First-principles data

Calculations on MnCo [Pmm2] with DFT (r2SCAN) yield a cell volume per atom of 12.4 Å^3/atom.
In experiments on CrCl2 (Pnnm), the volume is 22.88 Å³/atom (diffraction). With r²SCAN+U, we obtain for CrCl₂ (chromous chloride) [No. 58] a cell volume per atom of 23.5 Å^3/atom.
With DFT (r2SCAN), we obtain for Sr2CdPtO6 [P21/c] a cell volume per atom of 13.6 Å^3/atom.
Calculations on Rb₂AcReN₄ (rubidium actinium rhenium nitride) [No. 31] with DFT (r2SCAN) yield a cell volume per atom of 21.9 Å^3/atom.